First-principles data

As measured, BaSi2 (P6/mmm) has a volume of 26.87 Å³/atom (diffraction).
Task: estimate the r²SCAN result for BaSi2 [No. 191].
Answer: volume 25 Å³ per atom

Q: What does WC give for ScNi6AsP3 [No. 187]?
A: The calculated band gap is 0.0 eV.

Q: What does r²SCAN give for SnCaHf2O6 [No. 38]?
A: The formation energy is -3.1 eV per atom.

Q: What does optB88-vdW give for SnCuO2 [No. 99]?
A: The elastic constant C13 is 23.87 GPa, the elastic constant C33 is 13.53 GPa, the elastic constant C44 is 5.20 GPa and the Poisson's ratio (Hill average) is 0.298.

Task: estimate the LDA result for Ti5RuAlC3 [R3m] (+2% uniaxial strain along [0001]).
Answer: density of states within about 0.2 eV of the Fermi level 0.452 states/eV per atom, energy relative to the unstrained cell 4.772 meV/atom and uniaxial stress, positive in tension 5.981 GPa

As measured, LaHg2 (P6/mmm) has a volume of 25.83 Å³/atom (diffraction).
Q: What does PET-OMat-S (machine-learned potential) give for LaHg2 [P6/mmm]?
A: The volume is 27 Å³ per atom.

Experiment gives unstrained ZnO (wurtzite, P63mc) a band gap of 3.44 eV (low temperature).
Task: estimate the GGA-PBEsol result for rock-salt ZnO [Fm-3m] (+3% shear strain between [110] and [001]).
Answer: calculated band gap 0.6 eV

In the lab, unstrained CuP2BiSe6 (P-31c) shows a = 6.541, c = 13.263 Å (single crystal, 293 K, single-crystal X-ray diffraction).
Task: estimate the PBE+D3(BJ) result for CuP2BiSe6 [P-31c] (+1.5% uniaxial strain along [11-20]).
Answer: lattice constant a 6.510 Å, lattice constant c 12.88 Å, density 5.615 g/cm³, mean distance to the nearest neighbour 2.328 Å, shortest distance from P to its first shell of neighbours 2.214 Å and longest distance from P to its first shell of neighbours 2.266 Å

Experimentally, Ga0.5In0.5Sb (alloy, F-43m) has a band gap of 0.43 eV.
Q: What does PBE0 give for InGaSb2 [No. 156] (remark: doubtful: the run may have ended in a false, metastable or unconverged electronic or spin state)?
A: The calculated smallest direct gap is 0.624 eV.

Task: estimate the GGA-PBE result for Al6SiGe [P-6m2] (+3% uniaxial strain along [1-100]).
Answer: mean transverse strain -1.179 %

Q: What does PET-MAD-S 1.6 (machine-learned potential) give for antiperovskite La3InC?
A: The volume is 28 Å³ per atom.

Q: What does PET-OMat-S (machine-learned potential) give for grattarolaite (Fe3PO7) [R3m] (-1.5% biaxial strain in the (0001) plane) (remark: not the ground state; without LO-TO splitting)?
A: The highest zone-center phonon is 1035 cm⁻¹.